Calculated properties

r²SCAN+D3(BJ)-ATM predicts that a tetragonal Ga$_{4}$NAs$_{2}$Sb(1 0 0) slab (I$\bar{4}$2m) (13.8 Å thick) has a calculated E$_{gap}$ of 0.0 eV. HSE06 gives a trigonal Sr$_{2}$CdO$_{3}$(11$\bar{2}$0) slab (P$\bar{3}$m1) (10.6 Å thick) a calculated E$_{gap}$ of 2.8 eV. r²SCAN+rVV10 gives the (010) surface of Sc3RhGaAl2Sn2 (Amm2) (6.0 Å film) a calculated E$_{gap}$ of 0.0 eV. r²SCAN gives a tetragonal PdTi$_{2}$Ge$_{2}$(1 0 0) slab (P4/mbm) (9.6 Å thick) a calculated E$_{gap}$ of 0.0 eV. LDA gives a hexagonal SrCu$_{2}$Sn(11$\bar{2}$0) slab (P6$_{3}$/mmc) (8.8 Å thick) a calculated E$_{gap}$ of 0.0 eV. HSE06 predicts that a trigonal LaZrPd$_{2}$Sb$_{2}$(10$\bar{1}$0) slab (P$\bar{3}$m1) (7.9 Å thick) has a calculated E$_{gap}$ of 0.0 eV. HSE06 gives a tetragonal Au$_{3}$InSb$_{2}$(1 0 0) slab (I4/mmm) (4.0 Å thick) a calculated E$_{gap}$ of 0.0 eV. HSE06 predicts that a tetragonal Sc$_{2}$RuPd(1 1 0) slab (P4/mmm) (6.8 Å thick) has a calculated E$_{gap}$ of 0.0 eV. HSEsol predicts that TiMoGe4 (F222) has a calculated E$_{gap}$ of 0.0 eV. LDA predicts that a rhombohedral MnCo$_{3}$(0001) slab (R$\bar{3}$m) (3.9 Å thick) has a calculated E$_{gap}$ of 0.0 eV. r²SCAN predicts that the (101) surface of HfV2Ga4 (I4/mmm) (4.0 Å film) has a calculated E$_{gap}$ of 0.0 eV. Measurements on bulk HfV2Ga4 (I4/mmm) find a band gap of 0 eV (a metal, no gap). DD-RSH-CAM gives rhombohedral NaTaO$_{3}$ (R3c) a calculated E$_{gap}$ of 5.4 eV. Experiment gives NaTaO3 (perovskite, Pnma) a band gap of 4.0 eV (powder, diffuse reflectance). HSE06 predicts that the (010) surface of In2TeMoO8 (Cmmm) (6.9 Å film) has a calculated E$_{gap}$ of 1.8 eV. r²SCAN gives the (100) surface of V7Rh (I4/mmm) (6.3 Å film) a calculated E$_{gap}$ of 0.0 eV. HSE06 predicts that a monoclinic Zr$_{2}$NiS$_{4}$(0 1 0) slab (Cm) (7.3 Å thick) has a calculated E$_{gap}$ of 1.4 eV. HSE06 gives a rhombohedral MgHfN$_{2}$(10$\bar{1}$0) slab (R$\bar{3}$m) (3.7 Å thick) a calculated E$_{gap}$ of 1.4 eV. PBEsol gives tetragonal ordered In$_{0.75}$Ga$_{0.25}$N (I$\bar{4}$2m) a calculated E$_{gap}$ of 0.0 eV. r²SCAN gives orthorhombic Ca$_{6}$Zn$_{5}$Ga (Cmmm) a calculated E$_{gap}$ of 0.0 eV. N12-SX predicts that a trigonal CsSnSbBr$_{6}$(11$\bar{2}$0) slab (P312) (11.2 Å thick) has a calculated E$_{gap}$ of 3.1 eV. HSE06 predicts that monoclinic TiNbSe$_{4}$ (C2/m) has a calculated E$_{gap}$ of 0.0 eV. r²SCAN gives tetragonal Au$_{4}$Cu (I4/mmm) a calculated E$_{gap}$ of 0.0 eV. HSE06 gives a tetragonal Ca$_{2}$LaZn$_{3}$(1 1 0) slab (P4/mmm) (10.2 Å thick) a calculated E$_{gap}$ of 0.0 eV. PBEsol predicts that a monoclinic Bi$_{2}$Se$_{3}$(1 0 0) slab (P2$_{1}$/m) (14.4 Å thick) has a calculated E$_{gap}$ of 0.9 eV. When bulk Bi2Se3 (tetradymite, R-3m) is measured, the band gap is 0.27 eV (298 K). PBEsol predicts that tetragonal Mg$_{4}$HfAg$_{5}$ (P4/mmm) has a calculated E$_{gap}$ of 0.0 eV.